DFT results

With r2SCAN+D4, we obtain for In2SSe2 (P3m1) a theoretical smallest direct gap of 0.955 eV.

With DFT-LDA, we obtain for GaAl2N3 (P3m1) (P3m1 order with 33% unlike pairs) a theoretical smallest direct gap of 3.311 eV. Experimentally, GaAl2N3 (alloy, P63mc) has a band gap of 4.87 eV (film, optical transmittance and reflectance).

Calculations on GaAl2Sb3 (Imm2) with PW91 yield a theoretical smallest direct gap of 0.888 eV.

Calculations on Ca3NF3 (Pm-3m) with DFT (PBE) yield a theoretical smallest direct gap of 2.164 eV.